Calculated properties

Calculations on HfAuGa (space group P-6m2) (+4.5% biaxial strain in the (0001) plane) with DFT-PBE yield a length of lattice vector a of 4.682 angstrom, a length of lattice vector c of 6.100 angstrom, a theoretical density of 12.77 g/cm^3, an avg. NN distance rNN of 2.820 angstrom, a shortest bond length from Ga to its first coordination sphere of 2.705 angstrom and a longest center-to-vertex distance in the Ga coordination polyhedron of 2.705 angstrom.

With DFT-PBEsol, we obtain for ScYN2 (space group P3m1) a volume per atom of 12.7 Å³ per atom.

Calculations on Be4ReGa (space group F-43m) (+1% uniaxial strain along [111]) with vdW-DF yield a mean density of states in a window of roughly ±0.2 eV centred on EF of 0.539 states/eV per atom.

With DFT-r2SCAN, we obtain for Tl2V3La3C2 (space group P-4m2) a volume per atom of 21.5 Å³ per atom.

Calculations on SnGeSi2O8 (space group Pm) (+2.4% uniaxial strain along [001]) with DFT-r2SCAN yield a longest center-to-vertex distance in the Sn coordination polyhedron of 2.103 angstrom and an average strain perpendicular to the loading direction of -0.793 %.

Calculations on Co2FeSi (space group Fm-3m) with DFT-PBE (remark: doubtful) yield a mean density of states in a window of roughly ±0.2 eV centred on EF of 0.785 states/eV per atom and a spin polarization near the Fermi level of -52.75 %.

Calculations on ZnPbSSe (space group P3m1) with DFT-PBEsol yield a hole effective mass (harmonic mean over directions) of 0.625 m_0.

Calculations on AgLi2F3 (space group P-3m1) with SCAN (remark: doubtful: it includes the strain energy of another functional's geometry) yield a formation energy of -2.50 eV atom⁻¹.

With DFT-PBE, we obtain for NiHfGe2 (space group Pmmn) a formation energy of -0.29 eV atom⁻¹.

With MACE-MPA-0 (machine-learned potential), we obtain for Bi2Mg2Eu (space group P-3m1) (+1.6% biaxial strain parallel to (0001)) a volume per atom of 32.1 Å³ per atom. When unstrained Bi2Mg2Eu (P-3m1) is measured, the volume is 30.90 Å³/atom (173 K, diffraction).

With DFT-PBEsol, we obtain for a 2D form of thallium iodide (ε_biax = +4.5% in plane) a theoretical bandgap energy of 2.71 eV.

Calculations on Ru2TaTi (space group P4/mmm) (+1% biaxial strain parallel to (110)) with optB88-vdW yield a mean density of states in a window of roughly ±0.2 eV centred on EF of 0.784 states/eV per atom and a ⟨vF⟩ of 3.552 10⁵ m/s.

With rigid-ion Morse (force field), we obtain for TiMg2SiO6 (space group R3) (uniaxial [0001] strain of -1.2%) a volume per atom of 9.8 Å³ per atom.

Calculations on Sr2FeCuO6 (space group Fm-3m) (+2.4% uniaxial strain along [111]) with DFT-PBEsol (remark: doubtful) yield a tension-positive uniaxial stress of 4.858 GPa.

With DFT-r2SCAN, we obtain for GeHf2O6 (space group C222) (remark: doubtful) a hole effective mass (harmonic mean over directions) of 2.857 m_0.

Calculations on rock-salt rubidium fluoride (space group Fm-3m) (-2% biaxial strain parallel to (110)) with DFT-PBE yield an E_strained − E_unstrained of 2.761 meV atom⁻¹ and a half-trace of the in-plane stress tensor (compression negative) of -0.953 GPa.

With DFT-r2SCAN, we obtain for L12 Ni3Ge (remark: without LO-TO splitting) a highest Γ-point phonon frequency of 298 cm-1.

With LDA (VWN), we obtain for zirconium germanate (space group Cmmm) a hole effective mass (harmonic mean over directions) of 1.691 m_0.

With DFT-PBE, we obtain for Co2GdSi2 (space group I4/mmm) (uniaxial [001] strain of +2.4%) an average strain perpendicular to the loading direction of -0.640 %.

Calculations on ordered Ga0.5Al0.5P (space group P3m1) (under uniaxial strain of +1.6% in the [0001] direction, other dimensions fixed) with DFT-PBE yield a lowest ω_opt(Γ) (< 0 if imaginary) of 94.30 cm-1.

With WC, we obtain for tetragonal germanium dioxide a theoretical bandgap energy of 1.40 eV. When it is measured, the band gap is 4.68 eV (rutile, 10 K, optical absorption).

With PBE0@PBE, we obtain for WMoO6 (space group Pm) (+1% biaxial strain in the (001) plane) a theoretical bandgap energy of 3.81 eV.

Calculations on a 2D form of germanium selenide (ε_biax = +1.5% in plane) with DFT-PBE yield a conduction band minimum below the vacuum level of 3.71 eV.

Calculations on ordered Si0.5Ge0.5 (space group P3m1) with GFN1-xTB (tight binding) (remark: without LO-TO splitting) yield a highest Γ-point phonon frequency of 429 cm-1. When Si0.5Ge0.5 (diamond-type random alloy, Fd-3m) is measured, the highest zone-centre phonon is 490 cm⁻¹ (film, 300 K, Raman scattering).

With DFT-PBEsol, we obtain for cadmium tin phosphide (space group P3m1) (uniaxial [11-20] strain of +0.5%) a length of lattice vector a of 4.147 angstrom, a length of lattice vector c of 6.791 angstrom, a theoretical density of 4.794 g/cm^3, an avg. NN distance rNN of 2.502 angstrom, a shortest bond length from Cd to its first coordination sphere of 2.485 angstrom and a longest center-to-vertex distance in the Cd coordination polyhedron of 2.633 angstrom. As measured, unstrained CdSnP2 (chalcopyrite, I-42d) has a density of 4.86 g/cm³ (from lattice constants).

With DFT-PBE, we obtain for GaInO3 (space group R32) an average electron effective mass of 0.16 m_0.

Calculations on Ga2Th (space group P6/mmm) (-0.75% biaxial strain parallel to (0001)) with PET-OMat-S (machine-learned potential) yield a lowest ω_opt(Γ) (< 0 if imaginary) of 64.57 cm-1.

With DFT (LDA), we obtain for Mg4GaSb (space group R-3m) a volume per atom of 23.8 Å³ per atom.

Calculations on cubic PbTiO3 (space group Pm-3m) (started as Pm-3m) with rVV10 yield a theoretical bandgap energy of 1.61 eV.

With DFT-PBEsol, we obtain for a 2D form of Bi3SbTe6 (ε_biax = -1.2% in plane) an ionization energy of 5.14 eV.

With MACE-MPA-0 (machine-learned potential), we obtain for Hf2Pb3O7 (space group I4/mmm) a volume per atom of 15.2 Å³ per atom.

Calculations on Ga6PAs5 (space group P3m1) (+2.4% biaxial strain in the (10-10) plane) with GFN1-xTB (tight binding) yield a volume per atom of 24.5 Å³ per atom.